We ran LDA on ordered GeHgS₀.₅Te₁.₅ [No. 123] (remark: doubtful: it includes the strain energy of another functional's geometry) and found that its formation energy is -0.08 eV per atom.
When RuPd₂Au₆ [No. 71] is calculated with GAM (remark: doubtful: it includes the strain energy of another functional's geometry), the formation energy is 0.13 eV per atom.
When Pt4S [P-421c] is calculated with LDA (remark: doubtful: it includes the strain energy of another functional's geometry), the formation energy is 0.06 eV per atom.
When C₄O₂Te₄ [No. 14] is calculated with SCAN (remark: doubtful: it includes the strain energy of another functional's geometry), the formation energy is 0.21 eV per atom.
When calcium molybdate [No. 125] is calculated with MS-PBEl (remark: doubtful: it includes the strain energy of another functional's geometry), the formation energy is -2.44 eV per atom. In the lab, CaMoO4 (I41/a) shows a formation enthalpy of -1546 kJ/mol, or -2.671 eV/atom (298 K, Kubaschewski's thermochemical tables).
We ran PET-OMat-S (machine-learned potential) on Pb4CdSe5 [Immm] and found that its formation energy is -0.54 eV per atom.
We ran r²SCAN on In5AlN4As2 [P3m1] and found that its formation energy is -0.13 eV per atom.
When CuAl₃As₂S₂ [No. 115] is calculated with HSE, the formation energy is -0.77 eV per atom.
We ran r²SCAN+rVV10 on MgCeRu₂P₂ [No. 164] and found that its formation energy is -0.82 eV per atom.
We ran optPBE-vdW on In2Al4Sb3As3 [P3m1] and found that its formation energy is -0.24 eV per atom.
When Pd10AlGaAs2 [I4/mmm] is calculated with GGA-PBEsol, the formation energy is -0.56 eV per atom.
When K₂PbCd₂Te₄ [No. 12] is calculated with HSE, the formation energy is -0.77 eV per atom.